Task: estimate the EV93 result for Ca₂LaFeO₆ (Fm-3m) (remark: not the ground state; doubtful).
Answer: harmonic average of the effective mass of holes over crystal directions 1.994 m0

Q: What does PET-OMat-S (machine-learned potential) give for Al₅N₄As (Imm2)?
A: The modulus of rigidity (Hill average) is 90.43 GPa, the E_Hill is 225.2 GPa, the ν_VRH is 0.245, the empirically estimated Vickers hardness is 13.65 GPa, the speed of sound (longitudinal, polycrystalline) is 8.660 km/s and the polycrystalline shear wave velocity is 5.032 km/s.

Q: What does vdW-DF3-opt1 give for ScTlS₂ (R-3m)?
A: The wavenumber of the lowest-lying optical phonon at the Brillouin zone centre (negative if imaginary) is 56.43 cm^-1.

Task: estimate the r²SCAN+D3(BJ) result for AlGaSb2O8 (P2).
Answer: average electron effective mass 0.27 m0

Q: What does SevenNet-0 (machine-learned potential) give for FePtCoNi5 (P4/mmm) (remark: without LO-TO splitting)?
A: The highest optical phonon frequency at Γ is 246 cm^-1.

Q: What does r2SCAN give for Y₂InCu₃ (P4mm)?
A: The E_f is -0.21 eV atom⁻¹.

Q: What does PBEsol give for Sc2Pd2PBiO2 (P4mm)?
A: The calculated band gap is 0.00 eV.

Q: What does LDA give for LaGe₂Al₂ (I4/mmm)?
A: The calculated band gap is 0.00 eV.
Measurements on LaGe2Al2 (P-3m1) find a band gap of 0 eV (a metal, no gap).